First-principles data

At the PET-OMAD-S (machine-learned potential) level, GaAl2NP2 (space group Imm2) shows a compression modulus of 100 GPa. At the r²SCAN level, TaAs (space group Fm-3m) shows a compression modulus of 166 GPa. At the MACE-MPA-0+D3(BJ) (machine-learned potential) level, rhombohedral LuScO3 (space group R32) shows a compression modulus of 168 GPa. According to MACE-MPA-0 (machine-learned potential), rhombohedral magnesium tin nitride (space group R3m) has a compression modulus of 129 GPa. According to MACE-MPA-0 (machine-learned potential), hexagonal In2Cu3Li (space group P-6m2) has a compression modulus of 54 GPa. At the r²SCAN level, trigonal In2LaN3 (space group P-3m1) shows a compression modulus of 154 GPa. According to PET-OMat-S (machine-learned potential), orthorhombic Ni3FeB2 (space group Fmm2) has a compression modulus of 246 GPa. At the PBE level, hexagonal indium monophosphide (space group P-6m2) shows a compression modulus of 65 GPa. In the lab, InP (cubic, F-43m) shows a bulk modulus of 71 GPa. According to PBE, cubic CdFeCo2 (space group Fm-3m) has a compression modulus of 148 GPa. At the PET-MAD-S 1.6 (machine-learned potential) level, trigonal SnGe2Te3 (space group P3m1) shows a compression modulus of 27 GPa. According to PBEsol+U, cubic perovskite PbMoO3 (space group Pm-3m) has a compression modulus of 195 GPa. According to PET-MAD-S 1.6 (machine-learned potential), ilmenite-type ZnSnO3 (space group R-3) has a compression modulus of 170 GPa. According to PBEsol, L12 Pt3Pd has a compression modulus of 270 GPa. According to PET-OMAD-S (machine-learned potential), monoclinic InSc5N6 (space group C2/m) has a compression modulus of 198 GPa. According to r²SCAN, NbAs (space group I41md) (on the lattice of NbP) has a compression modulus of 258 GPa. Experimentally, NbAs (tetragonal, I41md) has a bulk modulus of 179.6 GPa (powder, 300 K, high-pressure XRD). According to CHGNet 0.3.0 (machine-learned potential), Cu3Au-type PbPt3 has a compression modulus of 181 GPa. According to PET-OMat-S (machine-learned potential), trigonal MnFe2 (space group P-3m1) (remark: not the ground state) has a compression modulus of 67 GPa. At the PBE level, LuPd2 (space group I4/mmm) shows a compression modulus of 110 GPa. At the PBEsol level, zinc-blende ZnO shows a compression modulus of 145 GPa. In the lab, ZnO (hexagonal, P63mc) shows a bulk modulus of 143 GPa (293 K, polycrystal average from single-crystal data). At the PBEsol level, monoclinic SnSi7C8 (space group Pm) shows a compression modulus of 208 GPa. At the MACE-MPA-0 (machine-learned potential) level, rhombohedral Ga2In2NSb3 (space group R3m) shows a compression modulus of 50 GPa. At the PET-MAD-S 1.6 (machine-learned potential) level, tetragonal PbCdAs2 (space group P-4m2) shows a compression modulus of 50 GPa. According to PBE, trigonal Be3CdS2Se2 (space group P3m1) (at 8 GPa) has a compression modulus of 99 GPa. At the revPBE+D3 level, rhombohedral magnesium dibromide (space group R-3m) (on the lattice of MgCl2) shows a compression modulus of 62 GPa.